We ran GGA-PBE on InBAsSb (Pmm2) and found that its density of states within about 0.2 eV of the Fermi energy is 0.459 states/eV per atom and its average Fermi velocity is 6.390 10⁵ m/s.
We ran GGA-PBE on ordered K₀.₅Na₀.₅TaS₃ (P4/mmm) (remark: doubtful) and found that its density of states within about 0.2 eV of the Fermi energy is 0.306 states/eV per atom.
When PdHgPb₄ (I422) is calculated with optB88-vdW, the density of states within about 0.2 eV of the Fermi energy is 0.412 states/eV per atom.
When IrCuAl₂ (P6₃mc) is calculated with GGA-PBE, the density of states within about 0.2 eV of the Fermi energy is 0.405 states/eV per atom.
We ran PW91 on Pt4GeSi3 (R3) (on the lattice of Co4GeSi3) and found that its density of states within about 0.2 eV of the Fermi energy is 0.235 states/eV per atom.
We ran PBE+D3(BJ) on gold dioxide (Cmcm) (ε_biax = +3% in the (001) plane, all other strains zero) and found that its density of states within about 0.2 eV of the Fermi energy is 0.800 states/eV per atom, its strain energy per atom is 13.85 meV per atom and its direction-averaged in-plane stress σ_ip (positive for tension) is 5.650 GPa.
We ran GGA-PBE on TaNb₂N₃ (I4/mmm) and found that its density of states within about 0.2 eV of the Fermi energy is 0.449 states/eV per atom.
We ran GGA-PBEsol on WTiO4 (Cmmm) (+3.38% shear strain between [100] and [010]) and found that its density of states within about 0.2 eV of the Fermi energy is 0.583 states/eV per atom, its strain energy per atom is 1.747 meV per atom and its shearing stress is 1.539 GPa.
We ran GGA-PBEsol on Ta6GeSi (Pm-3) (-1% biaxial strain in the (001) plane) and found that its density of states within about 0.2 eV of the Fermi energy is 1.022 states/eV per atom, its strain energy per atom is 4.309 meV per atom and its direction-averaged in-plane stress σ_ip (positive for tension) is -4.255 GPa.
When Pt₃Fe (Pm3̄m) (in the Ni₃Fe lattice) is calculated with GGA-PBE, the density of states within about 0.2 eV of the Fermi energy is 1.084 states/eV per atom, the average Fermi velocity is 3.736 10⁵ m/s, the spin polarization around the Fermi energy is -30.88 %, the isotropic shear modulus μ (Hill approximation) is 269.4 GPa, the polycrystalline Young's modulus (Hill) is 727.1 GPa and the elastic modulus C11 is 1026 GPa.
We ran LDA on Mn₂Co₄GeSb (R3̄m) (remark: doubtful) and found that its density of states within about 0.2 eV of the Fermi energy is 0.614 states/eV per atom.
When PdHfO₃ (R3̄) (+2% axial strain in the [0001] direction) is calculated with GGA-PBE, the density of states within about 0.2 eV of the Fermi energy is 1.067 states/eV per atom, the strain energy per atom is 1.806 meV per atom and the tension-positive uniaxial stress is 2.334 GPa.
We ran LDA on InBNAs (P3m1) and found that its density of states within about 0.2 eV of the Fermi energy is 0.418 states/eV per atom.
When praseodymium cuprate (I4/mmm) is calculated with rSCAN, the density of states within about 0.2 eV of the Fermi energy is 1.776 states/eV per atom, the spin polarization around the Fermi energy is 96.04 % and the largest single-site spin moment (m_max) is 1.721 μB. Measurements on Pr2CuO4 (I4/mmm) find an ordered moment of 0.4 μB (for Cu, neutron diffraction).
When ordered NaAlSi₀.₅Sn₀.₅ (P4mm) is calculated with GGA-PBE (remark: doubtful), the density of states within about 0.2 eV of the Fermi energy is 0.183 states/eV per atom.
We ran GGA-PBE on CdSnO₂ (P4/nmm) (P = 6 GPa) and found that its density of states within about 0.2 eV of the Fermi energy is 0.199 states/eV per atom.
We ran r²SCAN on C15 ScAl2 (Fd-3m) (-0.75% uniaxial strain along [111]) and found that its density of states within about 0.2 eV of the Fermi energy is 0.553 states/eV per atom.
We ran r²SCAN on Sn4C3Ge (P3m1) and found that its density of states within about 0.2 eV of the Fermi energy is 0.208 states/eV per atom.
We ran WC on NaPt₃Al (P6/mmm) and found that its density of states within about 0.2 eV of the Fermi energy is 0.345 states/eV per atom.
When MgCu₂ (I4/mmm) is calculated with PW91, the density of states within about 0.2 eV of the Fermi energy is 0.317 states/eV per atom and the average Fermi velocity is 10.46 10⁵ m/s.
When Bi₂RuFeO₆ (Pmm2) is calculated with GGA-PBE (remark: doubtful), the density of states within about 0.2 eV of the Fermi energy is 0.373 states/eV per atom, the spin polarization around the Fermi energy is -66.55 % and the largest single-site spin moment (m_max) is 3.565 μB.
When ordered Zr₀.₅Ti₀.₅WSi₂ (Pmm2) (P = 16 GPa) is calculated with r²SCAN, the density of states within about 0.2 eV of the Fermi energy is 0.326 states/eV per atom.
When Mn₃Fe₃Sn₂ (P4mm) is calculated with GGA-PBE, the density of states within about 0.2 eV of the Fermi energy is 0.648 states/eV per atom, the spin polarization around the Fermi energy is 18.30 % and the largest single-site spin moment (m_max) is 2.191 μB.
When CoCu (R-3m) is calculated with GGA-PBEsol, the density of states within about 0.2 eV of the Fermi energy is 0.981 states/eV per atom, the average Fermi velocity is 3.419 10⁵ m/s, the spin polarization around the Fermi energy is -64.80 %, the largest single-site spin moment (m_max) is 1.541 μB and the energy per atom referenced to the P6̄m2 structure is -15.20 meV per atom.
We ran GGA-PBEsol on IrCoGe (P6₃/mmc) (P = 6 GPa) and found that its density of states within about 0.2 eV of the Fermi energy is 0.672 states/eV per atom.
We ran r²SCAN+D3(BJ) on InGaBi2 (P-4m2) (remark: doubtful) and found that its density of states within about 0.2 eV of the Fermi energy is 0.078 states/eV per atom.
We ran r²SCAN on lanthanum hexaboride (Pm3̄m) and found that its density of states within about 0.2 eV of the Fermi energy is 0.123 states/eV per atom, its isotropic shear modulus μ (Hill approximation) is 137.9 GPa, its polycrystalline Young's modulus (Hill) is 329.7 GPa, its elastic modulus C11 is 493.4 GPa, its elastic modulus C12 is 23.74 GPa and its elastic modulus C44 is 95.17 GPa. When LaB6 (Pm-3m) is measured, the Young's modulus is 400 GPa, the C11 is 474 GPa (single crystal, 200 K, ultrasonic), the C12 is 18 GPa (single crystal, 200 K, ultrasonic) and the C44 is 84 GPa (single crystal, 200 K, ultrasonic).
When cubic PrO₂ (P = 4 GPa) is calculated with PBEsol+U, the density of states within about 0.2 eV of the Fermi energy is 1.137 states/eV per atom, the average Fermi velocity is 1.321 10⁵ m/s, the spin polarization around the Fermi energy is 100 % and the largest single-site spin moment (m_max) is 1.473 μB. In the lab, PrO2 (Fm-3m) at ambient pressure shows an ordered moment of 0.6 μB (for Pr, low temperature, approximate value).
We ran GGA-PBE on fluorite-type CoSi2 (Fm-3m) (-2% biaxial strain in the (001) plane) and found that its density of states within about 0.2 eV of the Fermi energy is 0.338 states/eV per atom and its average Fermi velocity is 7.460 10⁵ m/s.
We ran LDA on Fe₂CoNi (Pmmm) and found that its density of states within about 0.2 eV of the Fermi energy is 1.630 states/eV per atom, its average Fermi velocity is 1.984 10⁵ m/s, its spin polarization around the Fermi energy is 35.74 % and its largest single-site spin moment (m_max) is 1.714 μB.
When indium monotelluride (Fm3̄m) is calculated with GGA-PBEsol, the density of states within about 0.2 eV of the Fermi energy is 0.452 states/eV per atom.
When Eu2SSe (R-3m) is calculated with GGA-PBEsol (remark: doubtful), the density of states within about 0.2 eV of the Fermi energy is 0.553 states/eV per atom and the spin polarization around the Fermi energy is 83.68 %.